TaNbCN [Pmm2] ((010) in-plane biaxial strain of +1.2%) was studied in PBE, where its calculated band-gap energy equals 0.00 eV.
Within GFN1-xTB (tight binding), W2Mo2S5Se3 [Pm] (under uniaxial strain of -2.4% in the [100] direction) is found to have a V/N of 17.7 A^3/atom.
Within PBEsol, Y2GaP3 [P-6m2] is found to have a V/N of 20.6 A^3/atom.
Within WC, chalcopyrite cadmium silicon diarsenide is found to have a calculated smallest direct gap of 0.532 eV. Experiment gives CdSiAs2 (I-42d) a band gap of 1.52 eV.
rock-salt HfN [Fm-3m] was studied in LDA, where its V/N equals 11.1 A^3/atom. When it is measured, the volume is 11.53 Å³/atom (diffraction).
the magnesium zinc sulfide MgZn3S4 [Pmm2] was studied in HSE06@PBE, where its calculated smallest direct gap equals 3.379 eV. As measured, Zn0.75Mg0.25S (alloy, P63mc) has a band gap of 3.95 eV (film, 300 K, optical transmission).
SbAgF4 [R-3m] was studied in PBE (remark: doubtful), where its orientationally averaged effective hole mass (harmonic average) equals 4.834 m0.
Within PET-OMat-S (machine-learned potential), scandium orthotantalate [I4_1md] is found to have a G_H of 90.67 GPa, an aggregate Young's modulus Y (VRH) of 235.1 GPa, an elastic tensor component C11 of 404.6 GPa, an elastic tensor component C12 of 19.45 GPa, an elastic tensor component C13 of 124.9 GPa and an elastic tensor component C33 of 402.0 GPa.
MoAg intermetallic [Cmmm] (under uniaxial strain of -2.4% in the [100] direction) was studied in PBEsol, where its lattice constant a equals 3.329 Å, its lattice parameter b equals 4.068 Å, its lattice parameter c equals 4.653 Å, its ρ equals 10.74 g/cm³, its average nearest-neighbor distance equals 2.628 Å and its shortest center-to-vertex distance in the Ag coordination polyhedron equals 2.628 Å.
Within SevenNet-l3i5 (machine-learned potential), Cu2PbO2 [C2/c] is found to have a V/N of 15.8 A^3/atom. In the lab, it shows a volume of 15.08 Å³/atom (diffraction).
the scandium lead hafnium oxide Sc2PbHfO6 [Pmn2_1] was studied in PBE, where its V/N equals 12.7 A^3/atom.
Within r2SCAN, NaSn3 intermetallic [Pm-3m] (under uniaxial strain of -1.2% in the [001] direction) (remark: doubtful) is found to have a ⟨v_F⟩ of 7.431 10⁵ m/s.
the tungsten molybdenum telluride WMo3Te8 [Pm] was studied in PBE+D3(BJ), where its shortest center-to-vertex distance in the Mo coordination polyhedron equals 2.700 Å and its longest Mo bond length in the first coordination shell equals 2.878 Å.
In6AlAs4Sb3 [R3m] ((0001) in-plane biaxial strain of -1%) was studied in PBEsol, where its V/N equals 30.2 A^3/atom.
Within optB88-vdW, Zn4As2S [P4/mmm] is found to have a mean density of states in a window of roughly ±0.2 eV centred on E_F of 0.276 states/eV per atom.
GeSi5C5Sn [R3] ((0001) in-plane biaxial strain of +1%) was studied in MS2, where its CBM effective mass equals 0.36 m0.
Co3Fe intermetallic [Pm-3m] was studied in PBEsol, where its V/N equals 10.6 A^3/atom.
the tungsten molybdenum sulfide W3MoS8 [P-6m2] (ε_biax = -4.5% in the (0001) plane, all other strains zero) was studied in PBE+D3(BJ), where its average nearest-neighbor distance equals 2.378 Å, its shortest center-to-vertex distance in the W coordination polyhedron equals 2.381 Å and its longest W bond length in the first coordination shell equals 2.381 Å.
Within optB88-vdW, Sc5Al3N8 [P2/m] (remark: doubtful: it includes the strain energy of another functional's geometry) is found to have a configurational energy relative to the ordered Pm structure containing 33% unlike pairs of 5.352 meV/atom.
Within PBE, half-Heusler MgAuSn (under 6 GPa) is found to have a mean density of states in a window of roughly ±0.2 eV centred on E_F of 0.331 states/eV per atom, a ⟨v_F⟩ of 10.30 10⁵ m/s, a polarization-averaged intraband plasma energy of 6.816 eV and a ⟨ρλ⟩ (orientational average) of 11.70 10⁻¹⁶ Ω m².
Within PET-OMat-S (machine-learned potential), Zr2Si4CGe5 [P3m1] is found to have a frequency of the lowest Γ-point optical mode (negative values denote imaginary frequencies) of -31.53 1/cm.
Within PW91, iron platinum [Pm-3m] (remark: not the ground state) is found to have a V/N of 14.5 A^3/atom. As measured, FePt (P4/mmm) has a volume of 13.70 Å³/atom (diffraction).
RuRh intermetallic [R-3m] was studied in PBEsol, where its V/N equals 13.4 A^3/atom.
Li2PbGeS4 [I-42m] was studied in r2SCAN, where its lattice constant a equals 6.518 Å, its lattice parameter c equals 7.867 Å, its ρ equals 4.193 g/cm³ and its average nearest-neighbor distance equals 2.382 Å. In the lab, it shows a = 6.522, c = 7.76 Å and a density of 4.244 g/cm³ (tetragonal, 173 K, calculated from X-ray cell).
ditantalum pentoxide [Cmmm] (under uniaxial strain of +1.5% in the [100] direction) was studied in PW91, where its orientationally averaged effective hole mass (harmonic average) equals 2.243 m0.
the iridium copper germanide IrCuGe2 [Pnnm] was studied in RPBE, where its calculated band-gap energy equals 0.00 eV.
Within PBE, cubic lead(II) zirconate (Pmmm initial structure) is found to have a V/N of 14.7 A^3/atom. Measurements on PbZrO3 (Pbam) find a volume of 14.27 Å³/atom (100 K, diffraction).
Within rigid-ion Morse (force field), GeSi2O6 [C222] (+1% uniaxial strain along [010]) is found to have a strain energy per atom of 0.497 meV/atom and a uniaxial stress (tension positive) of 1.075 GPa.
Within revTPSS, Co3NiGeSi3 [R3] ((0001) in-plane biaxial strain of -2%) is found to have a mean density of states in a window of roughly ±0.2 eV centred on E_F of 0.400 states/eV per atom.
rock-salt yttrium(III) nitride was studied in PBE, where its G_H equals 120.9 GPa, its aggregate Young's modulus Y (VRH) equals 289.4 GPa, its elastic tensor component C11 equals 314.5 GPa, its elastic tensor component C12 equals 81.61 GPa and its elastic tensor component C44 equals 124.0 GPa.
WTiV2O8 [P2/m] (-1.5% uniaxial strain along [001]) was studied in PBE, where its longest W bond length in the first coordination shell equals 2.016 Å and its average Poisson strain equals 0.560 %.
the palladium iridium germanide PdIrGe [P4/nmm] was studied in SevenNet-l3i5 (machine-learned potential), where its frequency of the lowest Γ-point optical mode (negative values denote imaginary frequencies) equals 54.28 1/cm.